DFT results

Ti2GaP3 in P-6m2, hexagonal
functional: r2SCAN
formation energy per atom: -0.73 eV atom⁻¹

NiHg in Pm-3m, cubic
functional: LDA
electronic DOS in a window of about ±0.2 eV centered on the Fermi energy: 0.566 states/eV per atom
average v_F: 5.922 10⁵ m/s

PtP2SnSe6 in C2, monoclinic
functional: PBE
electron effective mass: 0.54 m_e

WC-type NbN in P-6m2, hexagonal, under biaxial strain of -2.4% in the (0001) plane, other dimensions fixed
functional: MACE-MPA-0 (machine-learned potential)
E_strain: 39.15 meV/atom
⟨σ_∥⟩ (tension positive): -25.40 GPa

ordered Ga0.5In1.5O3 in Pm, monoclinic
functional: HSE06@PBE
theoretical min. direct gap: 2.645 eV

ordered Zr0.5Ti0.5Ge in P4/mmm, tetragonal
functional: PBE
remark: without LO-TO splitting
highest optical phonon frequency at Γ: 270 cm^-1

antiperovskite La3InN in Pm-3m, cubic, ε_biax = -3% in the (001) plane
functional: optB88-vdW
cell volume per atom: 26.4 A^3/atom
experiment: unstrained La3InN (Pm-3m): volume = 26.96 Å³/atom (diffraction)

CsKH6GeO6 in R3
functional: PBEsol
cell volume per atom: 10.8 A^3/atom

Ni2MnGa in Fm-3m, +1.5% uniaxial strain along [111]
functional: PBE
electronic DOS in a window of about ±0.2 eV centered on the Fermi energy: 0.680 states/eV per atom
average v_F: 4.221 10⁵ m/s
spin polarisation near the Fermi level: -33.32 %
maximum local spin moment: 3.235 μ_B
experiment: unstrained Ni2MnGa (L2_1, Fm-3m): ordered moment = 2.74 μB (for Mn, extrapolated to 0 K by fit, polarised neutron scattering)

cubic SrCl2, ε_biax = +1% in the (001) plane
functional: PBEsol
cell volume per atom: 27.9 A^3/atom
experiment: unstrained SrCl2 (Fm-3m): volume = 28.23 Å³/atom (diffraction)

Ga4Te2SeS in P3m1, trigonal, under uniaxial strain of -0.8% in the [11-20] direction
functional: MACE-MPA-0+D3(BJ) (machine-learned potential)
E_strain: 0.321 meV/atom
axial stress under uniaxial loading (tensile positive): -0.489 GPa

Sn3SeTe2 in I4/mmm, +3.6% shear strain between [001] and [100]
functional: PET-OMat-S (machine-learned potential)
E_strain: 1.174 meV/atom
σ_shear: 0.348 GPa